First-principles data

Li in I4/mmm
functional: r2SCAN
volume: 21.0 Å³ per atom
lab value: Li (Im-3m): volume = 21.61 Å³/atom (293 K, diffraction)